Computed values

crystal, symmetry, case, theory, remark, result, expt.
Ge1 V1 Zr1, P4/nmm, -, DFT (PBEsol), -, stiffness matrix element C33 314.8 GPa; stiffness matrix element C44 101.4 GPa; Poisson's ratio (Voigt–Reuss–Hill average) 0.299, -
B1 Nb2 Ru6, Fm-3m, -, HSE12, -, computed band gap 0.00 eV, -
Al4 As4 In1 Sb1, R3m, -, DFT-LDA, without LO-TO splitting, ω_max(Γ) 380 1/cm, -
B1 Ga1 N1 P1, Pmc21, -, DFT (PBEsol), -, K0 166 GPa, -
Ag2In, Pmmn, -, mBEEF, -, E_f -0.05 eV/atom, -
Ba1 Cd2 Mg1 Pd2, P-3m1, -, DFT (PBEsol), without LO-TO splitting, ω_max(Γ) 198 1/cm, -
boron monophosphide, R-3m, -, WC, -, E_f -0.36 eV/atom, "BP (F-43m): formation enthalpy -115 kJ/mol (give or take 0.024, from β-rhombohedral boron and white phosphorus, at 298 K, by fluorine combustion calorimetry)"
As2 Ga1 In2 Sb1, P3m1, [0001] axis strained uniaxially by -0.8%, TM, -, electronic density of states near the Fermi level (within about 0.2 eV) 0.059 states/eV per atom; strain energy Es -0.133 meV per atom; uniaxial normal stress (compression negative) -0.447 GPa, -
Hf2SnSSe5, P3m1, +1.6% uniaxial strain along [11-20], rVV10, -, strain energy Es 2.023 meV per atom; uniaxial normal stress (compression negative) 1.553 GPa, -
Mg1 S4 Se2 Zn5, P3m1, -2% (0001) biaxial strain, DFT (PBEsol), -, static εr 8.8, -
Pb2H2O2ClBr, P3m1, -, SevenNet-0 (machine-learned potential), without LO-TO splitting, ω_max(Γ) 3585 1/cm, -
Cs1 O2 Rb1 Zn1, I4mm, -, SevenNet-l3i5 (machine-learned potential), -, volume per atom 26.2 Å³ per atom, -